Simulation summary

MgK2H4 (I4/mmm, No. 139), +3.6% biaxial strain in the (001) plane, other dimensions held
functional: PBE+D3(BJ)
calculated E_gap: 3.4 eV

InAl2As3 (P3m1)
functional: GW (G0W0@PBE)
calculated E_gap: 1.3 eV

Ga6Al2P7As (P3m1), +2.25% biaxial strain in the (0001) plane, other dimensions held
functional: rSCAN
calculated E_gap: 1.4 eV

MgCdTe2 (P3m1), at 2 GPa
functional: HSE06@PBE
calculated E_gap: 2.3 eV

β-K2CO3 (C2/c), +1% uniaxial strain along [010]
functional: GGA-PBE
calculated E_gap: 3.8 eV

rutile SnO2 (P4_2/mnm, No. 136)
functional: GW (G0W0@PBE)
calculated E_gap: 1.8 eV
measured: band gap = 3.8 eV (rutile, powder, UV-vis-NIR diffuse reflectance)

wurtzite AlSb (P6_3mc, No. 186), +2.25% biaxial strain in the (0001) plane, other dimensions held
functional: DFT-LDA
calculated E_gap: 0.7 eV
measured: unstrained AlSb (phase not stated): band gap = 1.6 eV (indirect, conduction minimum at X)

Fe3AlH (Pm-3m), -2.4% uniaxial strain along [110], other dimensions held
functional: GGA-PBEsol
calculated E_gap: 0.0 eV